| Compound | Symmetry | Case | Method | Remark | Result | experimental value |
|---|---|---|---|---|---|---|
| Sc$_{6}$InAlC$_{2}$ | No. 123 | Ti atom occupying a Sc lattice site (site 3 of 3), 1/18 substitution | PBEsol | doubtful: the average over energy may be far from the value at the Fermi level itself, and can even change the other way | density of states within about 0.4 eV of the Fermi level 0.336 states/eV per atom | - |
| WMoO6 | Pmc21 | sheet, 2 layers | LAK | - | hole mass (harmonic mean over directions) 1.181 m_e | - |
| CuPt-ordered GaAlAs$_{2}$ | - | neutral Al on the Ga site, vs. pure elements, 28 atoms/cell | PET-OMat-S (machine-learned potential) | - | formation energy -0.29 eV | - |
| copper monotelluride | No. 225 | - | PBEsol | - | volume 19.6 Å³ per atom | CuTe (Pmmn): volume = 22.45 Å³/atom (diffraction) |
| Co2NiSi6 | P-3m1 | - | r2SCAN | - | lattice constant a 3.759 Å; lattice constant c 9.261 Å | - |
| Sb2S3 | Pnma | Sn substituting for Sb (3-fold site), 1 in 16 | PBE+D3(BJ) | doubtful | net spin moment of the cell 0.181 μB; largest spin moment on one atom 0.038 μB | - |
| B27 titanium monosilicide | - | - | PBEsol | - | volume 14.5 Å³ per atom | - |
| fluorite-type CoSi2 | Fm-3m | Bi substituting for Si, 1 in 16 | LDA | doubtful | substitution energy 3.29 eV | - |